{"compound": "Ca3MnP3", "space_group": "Imm2, #44", "method": "HSE06", "calculated Eg [eV]": 0.00}
{"compound": "bismuth sulphate", "space_group": "C2/c, #15", "method": "HSE06", "calculated Eg [eV]": 5.61}
{"compound": "Sr2NiTeO6", "space_group": "Fm-3m, #225", "method": "HSE06", "calculated Eg [eV]": 3.59, "measured": "Sr2NiTeO6 (C2/m): band gap = 3.97 eV (powder, diffuse reflectance)"}
{"compound": "LiCo(SO4)(OH)", "space_group": "P21/c, #14", "method": "HSE06", "calculated Eg [eV]": 4.79}